Calculated properties

Within hybrid DFT (HSE06), tetragonal BaSiC (P4/nmm) is found to have a calculated least direct gap of 2.08 eV.
tetragonal sodium lithium arsenide (NaLi2As) (I-4m2) was studied in hybrid DFT (HSE06), where its calculated least direct gap equals 2.09 eV.
Within hybrid DFT (HSE06), tetragonal CuGaGe2P4 (I-42m) is found to have a calculated least direct gap of 0.94 eV and a density of 4.29 g/cm³.
wurtzite LiF (P63mc) was studied in DFT (PBEsol), where its calculated least direct gap equals 7.60 eV. Experiment gives LiF (NaCl structure, Fm-3m) a band gap of 13.6 eV.
rhombohedral Mg3TeO6 (R-3) was studied in hybrid DFT (HSE06), where its calculated least direct gap equals 5.45 eV, its calculated band gap with spin-orbit coupling equals 5.23 eV, its density equals 4.48 g/cm³ and its energy above competing phases equals -54 meV/atom. Measurements on it find a density of 4.45 g/cm³ (single crystal, X-ray density, X-ray diffraction).
Within hybrid DFT (HSE06), monoclinic Al(SeH)Se (Pm) is found to have a calculated least direct gap of 4.04 eV.
Within hybrid DFT (HSE06), triclinic Th2AsO5F (P-1) is found to have a calculated least direct gap of 5.41 eV and a calculated band gap with spin-orbit coupling of 5.38 eV.
tetragonal strontium gallium telluride (SrGa2Te4) (I422) was studied in hybrid DFT (HSE06), where its calculated least direct gap equals 1.36 eV. Experimentally, SrGa2Te4 (I4/mcm) has a band gap of 0.93 eV (powder, 295 K, diffuse reflectance).
Within hybrid DFT (HSE06), rhombohedral gold scandium oxide (AuScO2) (R-3m) is found to have a calculated least direct gap of 2.91 eV.
SbI3 (C2/m) was studied in hybrid DFT (HSE06), where its calculated least direct gap equals 2.38 eV. Experiment gives SbI3 (R-3) a band gap of 2.3 eV.
NaHSe (Pmn21) was studied in hybrid DFT (HSE06), where its calculated least direct gap equals 3.48 eV.
tetragonal cesium aluminum titanium oxide (CsAlTiO4) (I-4) was studied in hybrid DFT (HSE06), where its calculated least direct gap equals 6.07 eV.